crystal  space group  theory  volume [Å³/atom]  expt.
ordered Mg0.5Zn0.5O  No. 156  PET-OMat-S (machine-learned potential)  12.3  -
Li3GdAg4  Im-3m  LAK  21.2  -
In3GaP4  R3m  DFT-PBEsol  24.1  -
ordered Pt2Si0.25Ge0.75  No. 139  PET-OMat-S (machine-learned potential)  16.8  -
ordered K2Se0.5Te0.5  No. 166  MACE-MPA-0 (machine-learned potential)  42.5  -
Rb2AlGaO4  No. 119  DFT-PBEsol  17.2  -
W4BO  I-4m2  DFT-PBE  12.7  -
ilmenite-type LiNbO3  No. 148  MACE-MPA-0 (machine-learned potential)  11.7  volume 11.26 Å³/atom (diffraction)
Si5C3  No. 215  WC  12.7  -
Ga3Al3As4P2  No. 1  GFN1-xTB (tight binding)  22.4  -
TiNbO4  I-4m2  PET-OMat-S (machine-learned potential)  12.9  -
Sc2AlN3  I4/mmm  MACE-MPA-0 (machine-learned potential)  10.7  -
In2AlGaSb4  No. 121  PBE+D3(BJ)  32.1  -
ScRuGe  No. 189  DFT (LDA)  15.4  -
ordered Sb2Se0.5Te2.5  No. 8  PET-OMat-S+D3(BJ) (machine-learned potential)  30.9  -
ScInGa3AlN6  Cm  MACE-MPA-0 (machine-learned potential)  12.7  -
wurtzite GaP  P63mc  revPBE  21.7  GaP (F-43m): volume 20.24 Å³/atom (diffraction)
NbAs2  No. 139  DFT-PBE  17.1  NbAs2 (C2/m): volume 18.01 Å³/atom (295 K, diffraction)
InGaAl2N4  No. 6  PET-OMat-S (machine-learned potential)  12.1  -
Sr4Li4Al3Sn  P3m1  DFT-PBEsol  27.6  -
GaBAl6P8  No. 1  DFT (LDA)  18.8  -
Te5Se  No. 5  rVV10  34.0  -
MgCdAl2In2S8  Imm2  PET-OMAD-S (machine-learned potential)  20.7  -
SnZnSe2  No. 160  DFT (LDA)  25.4  -